scheelite-type PbWO4: theory against experiment

### Electronic dielectric constant
| source | value | notes |
|---|---|---|
| GGA-PBEsol | 5.117 | calculated |
| PBE+U | 4.71 | calculated |
| GGA-PBE | 4.73 | calculated |
| r²SCAN | 4.57 | calculated |
| r2SCAN with independent particles and HSE06's gap, on the r2SCAN structure | 4.69 | calculated |
| HSE | 4.25 | calculated |
| revPBE | 4.55 | calculated |
| RPBE | 4.49 | calculated |
| DFT-LDA | 5.28 | calculated |
| r2SCAN shifted to the HSE06 gap | 4.69 | calculated |
| r2SCAN, on the r2SCAN+rVV10 structure | 4.66 | calculated |
| HSEsol | 4.45 | calculated |
| PBE0 | 4.24 | calculated |
| B3LYP | 4.16 | calculated |
| measured | 4.3 | single crystal, in the basal plane, 293 K, infrared reflectivity oscillator fit |

### Lattice constant c
| source | value | notes |
|---|---|---|
| SCAN | 12.01 Å | calculated |
| PBE0 | 12.11 Å | calculated |
| AM05 | 12.05 Å | calculated |
| DFT-LDA | 11.63 Å | calculated |
| HSEsol | 11.88 Å | calculated |
| r2SCANh | 12.01 Å | calculated |
| optB86b-vdW | 12.06 Å | calculated |
| GGA-PBEsol | 11.91 Å | calculated |
| GGA-PBE | 12.27 Å | calculated |
| r2SCAN+D4 | 12.01 Å | calculated |
| r²SCAN | 12.03 Å | calculated |
| LAK | 12.21 Å | calculated |
| HSE | 12.11 Å | calculated |
| BLYP | 12.48 Å | calculated |
| measured | 12.048 Å | PbWO4-I, scheelite type |

### Pressure slope of the gap
| source | value | notes |
|---|---|---|
| r²SCAN | -64.2 meV/GPa | calculated |
| measured | -62 meV/GPa | at room temperature, by optical absorption, on a single crystal |

### Highest zone-center phonon (calculated without LO-TO splitting)
| source | value | notes |
|---|---|---|
| r²SCAN | 918 cm⁻¹ | calculated |
| r2SCANh | 936 cm⁻¹ | calculated |
| PET-OMAD-S (machine-learned potential) | 887.4 cm⁻¹ | calculated |
| GGA-PBEsol | 895.2 cm⁻¹ | calculated |
| HSE | 943 cm⁻¹ | calculated |
| PET-OMat-S (machine-learned potential) | 851.5 cm⁻¹ | calculated |
| measured | 905 cm⁻¹ | scheelite, single crystal, Raman, Ag mode |
| measured | 906 cm⁻¹ | scheelite, 300 K, Raman scattering |

### Thermal expansion at 300 K
| source | value | notes |
|---|---|---|
| PET-OMAD-S (machine-learned potential) | 15.28 10⁻⁶/K | calculated |
| GGA-PBEsol | 14.25 10⁻⁶/K | calculated |
| measured | 26.8 10⁻⁶/K | PbWO4-I, scheelite type, along c, 300 to 450 K |
| measured | 12.7 10⁻⁶/K | PbWO4-I, scheelite type, in the basal plane, 300 to 450 K |

### Formation energy
| source | value | notes |
|---|---|---|
| DFT-LDA | -2.218 eV/atom | calculated |
| the RPA on formation and cohesion (on r2SCAN's orbitals) | -2 eV/atom | calculated |
| r2SCAN+D4 | -2.119 eV/atom | calculated |
| GGA-PBEsol | -1.945 eV/atom | calculated |
| r2SCAN+rVV10, corrected for spin-orbit coupling | -2.039 eV/atom | calculated |
| HSE | -1.887 eV/atom | calculated |
| vdW-DF2 | -2.325 eV/atom | calculated |
| PBE0 | -1.901 eV/atom | calculated |
| revPBE | -1.829 eV/atom | calculated |
| GGA-PBE | -1.942 eV/atom | calculated |
| r²SCAN | -2.085 eV/atom | calculated |
| HSEsol | -1.905 eV/atom | calculated |
| LAK | -2.265 eV/atom | calculated |
| rev-vdW-DF2 | -2.046 eV/atom | calculated |
| measured | -1121.3 kJ/mol, or -1.9369 eV/atom | formation enthalpy, tetragonal, 298 K |
| measured | -1121 kJ/mol, or -1.937 eV/atom | formation enthalpy, 298 K, Kubaschewski's thermochemical tables |
| measured | -1121 kJ/mol, or -1.936 eV/atom | formation enthalpy, tetragonal |
| measured | -1122 kJ/mol, or -1.938 eV/atom | formation enthalpy, 298 K |

### Bulk modulus
| source | value | notes |
|---|---|---|
| GGA-PBEsol | 74.6 GPa | calculated |
| HSE | 70.1 GPa | calculated |
| r²SCAN | 76 GPa | calculated |
| PET-MAD, Reuss's bound at 300 K, on a structure that the potential relaxed and DFT didn't | 69.5 GPa | calculated |
| PET-OMat-S (machine-learned potential) | 65.83 GPa | calculated |
| GGA-PBE | 65.3 GPa | calculated |
| BEEF-vdW | 61.2 GPa | calculated |
| r2SCAN+rVV10 | 80.65 GPa | calculated |
| HSEsol | 78.2 GPa | calculated |
| PBE0 | 71 GPa | calculated |
| DFT-LDA | 83.5 GPa | calculated |
| PET-OMAD, Reuss's bound at 300 K, on a structure that the potential relaxed and DFT didn't | 64.8 GPa | calculated |
| PET-OMat, Reuss's bound at 300 K, on a structure that the potential relaxed and DFT didn't | 61.3 GPa | calculated |
| BLYP | 60.4 GPa | calculated |
| measured | 64 GPa | scheelite type, high-pressure unit-cell compression |

### Volume
| source | value | notes |
|---|---|---|
| r2SCAN+rVV10 | 14.78 Å³/atom | calculated |
| DFT-LDA | 14.15 Å³/atom | calculated |
| r²SCAN | 15.06 Å³/atom | calculated |
| BEEF-vdW | 15.98 Å³/atom | calculated |
| PET-OMATPES (a learned potential that was trained on r2SCAN), at its own relaxed structure and not DFT's | 15.11 Å³/atom | calculated |
| vdW-DF2 | 16.41 Å³/atom | calculated |
| optB86b-vdW | 15.11 Å³/atom | calculated |
| GGA-PBEsol | 14.82 Å³/atom | calculated |
| N12 | 14.94 Å³/atom | calculated |
| PBE0 | 15.25 Å³/atom | calculated |
| revTPSS | 15.09 Å³/atom | calculated |
| HSE | 15.27 Å³/atom | calculated |
| GGA-PBE | 15.68 Å³/atom | calculated |
| BLYP | 16.34 Å³/atom | calculated |
| measured | 14.87 Å³/atom | 1 K, diffraction |
| measured | 15.28 Å³/atom | diffraction |
| measured | 14.89 Å³/atom | diffraction |

### Density
| source | value | notes |
|---|---|---|
| HSE06+D3 | 8.56 g/cm³ | calculated |
| GGA-PBE | 8.03 g/cm³ | calculated |
| r2SCAN+U | 8.36 g/cm³ | calculated |
| GGA-PBEsol | 8.499 g/cm³ | calculated |
| r2SCAN+rVV10 | 8.52 g/cm³ | calculated |
| DFT-LDA | 8.909 g/cm³ | calculated |
| r2SCANh | 8.4 g/cm³ | calculated |
| r²SCAN | 8.36 g/cm³ | calculated |
| HSE | 8.25 g/cm³ | calculated |
| measured | 8.411 g/cm³ | stolzite (scheelite type), 298 K, X-ray density, X-ray diffraction |
| measured | 8.12 g/cm³ | stolzite |
| measured | 8.235 g/cm³ | specific gravity |
| measured | 8.46 g/cm³ | given as specific gravity |

### Band gap
| source | value | notes |
|---|---|---|
| DFT-LDA | 2.99 eV | calculated |
| r²SCAN | 3.66 eV | calculated |
| PBEsol-1/2, on the r2SCAN structure | 4.75 eV | calculated |
| G₀W₀@PBE, on the r2SCAN structure | 4.88 eV | calculated |
| r2SCAN with spin-orbit coupling, on the r2SCAN structure | 3.42 eV | calculated |
| GGA-PBE | 3.32 eV | calculated |
| mBJ | 3.75 eV | calculated |
| PBE0 | 5.31 eV | calculated |
| GGA-PBEsol | 3.07 eV | calculated |
| B3LYP, on the r2SCAN structure | 4.83 eV | calculated |
| LAK | 3.76 eV | calculated |
| r2SCAN+rVV10 | 3.54 eV | calculated |
| WC | 3.08 eV | calculated |
| DD-RSH-CAM with spin-orbit coupling, on the r2SCAN structure | 5.06 eV | calculated |
| measured | 3.9 eV | scheelite |
| measured | 4.3 eV | optical gap, exciton peak from polarized reflectivity |